First-principles data

When rhombohedral Ti$_2$CN (R-3m) is calculated with PBEsol, the average DOS within approximately ±0.2 eV of the Fermi level is 0.324 states/eV per atom and the mean magnitude of the group velocity on the Fermi surface is 6.104 10⁵ m/s.

We ran r²SCAN+rVV10 on Mo7W (Im-3m) (-3% uniaxial strain along [001], other dimensions held) (remark: doubtful) and found that its average DOS within approximately ±0.2 eV of the Fermi level is 0.494 states/eV per atom.

When a sheet of TiMoSe4 is calculated with LDA, the work function Φ is 5.80 eV.

When a free-standing 2D crystal of SnPtSe$_4$ (isotropic in-plane strain of +1.2%) is calculated with PBE, the strain energy E$_s$ is 3.099 meV atom⁻¹ and the avg. in-plane σ$_{2D}$ (tension > 0) is 0.961 N/m.

We ran PBE on cubic Mn$_4$Al$_{13}$Ge$_4$ (F-43m) and found that its highest spin magnetic moment among all atomic sites is 0.400 Bohr magnetons.

We ran LAK on tetragonal ordered Ba$_{0.5}$Ca$_{0.5}$HfO$_3$ (P4/mmm) (external pressure of 3 GPa) and found that its cell volume per atom is 14.0 A^3/atom.

Experimentally, Ni (Fm-3m) has a volume of 10.94 Å³/atom (293 K, diffraction). We ran PBE on Ni (Fm-3m) and found that its cell volume per atom is 10.9 A^3/atom.

We ran PBE on rhombohedral BaLaSn$_2$O$_6$ (R32) (external pressure of 6 GPa) and found that its average DOS within approximately ±0.2 eV of the Fermi level is 0.106 states/eV per atom.

When monoclinic MoMn$_3$O$_8$ (P2/m) (ε$_{biax}$ = -2% in the (001) plane) is calculated with PBE, the cell volume per atom is 9.7 A^3/atom.

Experimentally, unstrained ZnGeAs2 (I-42d) has a volume of 22.40 Å³/atom (diffraction). When chalcopyrite ZnGeAs$_2$ (under uniaxial strain of -3% in the [001] direction) is calculated with BLYP, the cell volume per atom is 25.2 A^3/atom.

As measured, In0.5Ga0.5N (alloy, wurtzite, P63mc) has a band gap of 1.75 eV (film, 295 K, optical absorption). We ran GW (G0W0@PBE) on InGaN2 (R3m) (+1% uniaxial strain along [0001]) and found that its theoretical direct gap E$_g$,dir is 0.742 eV.

We ran EAM (force field) on tetragonal TaNiAl$_2$ (I-4m2) (under uniaxial strain of +3% in the [110] direction, other dimensions fixed) (remark: doubtful: it relaxed to a cell whose proportions differ from the given one's by over 8%) and found that its strain energy E$_s$ is 7.638 meV atom⁻¹ and its uniaxial tensile stress (negative in compression) is 5.024 GPa.